In experiments on BaPbO3 (C2/m), the volume is 15.47 Å³/atom (diffraction). With DFT-PBE, we obtain for tetragonal barium metaplumbate (I4/mcm) a volume per atom of 16.9 A^3/atom. With DFT-PBE, we obtain for cubic cesium antimonide (Fm-3m) a volume per atom of 51.1 A^3/atom. With DFT-PBE, we obtain for GaBAsSb (Pmm2) (+1.5% [100] uniaxial strain) a volume per atom of 21.3 A^3/atom. As measured, CdCr2Se4 (Fd-3m) has a volume of 22.07 Å³/atom (diffraction). Calculations on spinel CdCr2Se4 (Fd-3m) with DFT-PBE yield a volume per atom of 22.9 A^3/atom. Calculations on ZrHf3C3Sn (P3m1) (at 6 GPa) with PET-OMAD-S (machine-learned potential) yield a volume per atom of 16.3 A^3/atom. With SevenNet-0 (machine-learned potential), we obtain for Sc2FeBiO6 (R3) a volume per atom of 12.7 A^3/atom. Calculations on ZrTiSi2 (Pmn2_1) (biaxially strained by -0.5% in the (001) plane) with DFT-PBEsol yield a volume per atom of 15.8 A^3/atom. Calculations on Ca2TiPbO6 (P4/mmm) with MACE-MPA-0 (machine-learned potential) yield a volume per atom of 13.5 A^3/atom.